First-principles data

Rb₄HCl₃ in P4/mmm, #123; GGA-PBEsol; elastic stiffness coefficient c13 4.97 GPa; elastic stiffness coefficient c33 36.61 GPa; elastic stiffness coefficient c44 5.34 GPa
SnSiC₂(11-20) slab in R3m, #160, 6.6 Å film; LDA; ionisation energy 5.27 eV
SiC in R-3m, #166; non-SCC DFTB (tight binding); volume 11.0 Å³ per atom; vs experiment: SiC (R3m): volume = 10.33 Å³/atom (diffraction)
Cd₃ZnSeSTe₂ in Cm, #8; HSE06@PBE; calculated electronic band gap 1.34 eV